Simulation summary

| Crystal | Symmetry | Case | measured | Method | Result |
|---|---|---|---|---|---|
| GeSi2O6 | C222 | - | - | PBEsol | computed E_gap 4.69 eV |
| HfSnCl8 | P2 | - | - | PBE0@PBE | computed E_gap 4.50 eV |
| Ba2MgB6O12 | R-3 | under 1.5 GPa pressure | Ba2MgB6O12 (R-3) at ambient pressure: volume = 11.57 Å³/atom (293 K, diffraction) | MACE-MPA-0 (machine-learned potential) | average volume per atom 11.8 Å3/atom |
| Ba3HfTi2O9 | Cmm2 | - | - | SevenNet-0+D3(BJ) (machine-learned potential) | ΔH_f -3.32 eV atom⁻¹ |
| Na3Cr3GeO8 | P2/m | - | - | PBEsol | ΔH_f -1.95 eV atom⁻¹ |
| InGa3PAs3 | Pmm2 | +3% uniaxial strain along [010] | - | PBE | unit cell dimension a 4.103 angstrom; unit-cell parameter b 8.442 angstrom; cell length c 5.728 angstrom; density 4.852 g/cm^3; mean distance to the closest neighbouring atom 2.484 angstrom; minimum first-shell distance around In 2.566 angstrom |
| Cd2HfSnO6 | C2/m | - | - | r2SCAN | density 8.254 g/cm^3; mean distance to the closest neighbouring atom 2.083 angstrom; unit cell dimension a 9.623 angstrom; unit-cell parameter b 5.729 angstrom; cell length c 5.493 angstrom; lattice parameter β (conventional cell) 124.8 degrees |
| Pb2Si3C5 | P3m1 | - | - | PET-OMat-S (machine-learned potential) | ΔH_f 0.69 eV atom⁻¹ |
| CdZn2O3 | Cm | under uniaxial strain of +1% in the [010] direction | - | PBEsol | unit cell dimension a 12.33 angstrom; unit-cell parameter b 3.353 angstrom; cell length c 7.941 angstrom; density 6.116 g/cm^3; mean distance to the closest neighbouring atom 1.999 angstrom; minimum first-shell distance around Zn 1.933 angstrom |
| CdIn2SiO6 | I4/m | - | - | LDA | density 7.037 g/cm^3; mean distance to the closest neighbouring atom 1.868 angstrom; unit cell dimension a 5.493 angstrom; cell length c 7.290 angstrom; mean bond length between the Cd site and its 6 nearest neighbours 2.211 angstrom |
| ZrTaW4N6 | P3m1 | +1.5% biaxial strain in the (0001) plane | - | MACE-MPA-0 (machine-learned potential) | strain energy E_s 3.782 meV/atom; average in-plane stress (tensile positive) 3.846 GPa |
| TiBiAl2O6 | P4/mmm | - | - | LDA | density 6.968 g/cm^3; mean distance to the closest neighbouring atom 1.954 angstrom; unit cell dimension a 3.652 angstrom; cell length c 7.268 angstrom; mean bond length between the Ti site and its 12 nearest neighbours 2.530 angstrom |